At the GW (G0W0@HSE06) level, Cs2SeSO5 (P1, no. 1) shows a calculated VBM–CBM gap of 7.10 eV.
At the HSE06 level, InAlO3 (R3m) (-1.2% biaxial strain in the (11-20) plane) shows a calculated VBM–CBM gap of 3.96 eV.
At the PBEsol level, In$_4$GaP$_3$As$_2$ (#160) shows a calculated VBM–CBM gap of 0.00 eV.
At the GFN1-xTB (tight binding) level, PbSi$_7$C$_8$ (#160) shows a calculated VBM–CBM gap of 1.50 eV.
According to HSE06, SnSbTe$_3$ (#11) has a calculated VBM–CBM gap of 0.00 eV.
At the PBEsol+SOC level, Ba2IrZnO6 (Fm-3m, no. 225) ((001) biaxial strain, ε = -1%) (remark: not the ground state) shows a calculated VBM–CBM gap of 0.00 eV.
At the r²SCAN0 level, Zn$_5$Se$_3$STe (#8) shows a calculated VBM–CBM gap of 2.95 eV.
At the HSE06 level, ordered Mg$_{0.5}$Zn$_{0.5}$O (#186) (at 1.5 GPa) shows a calculated VBM–CBM gap of 3.34 eV. Measurements on Mg0.5Zn0.5O (alloy, P63mc) find a band gap of 4.5 eV (film).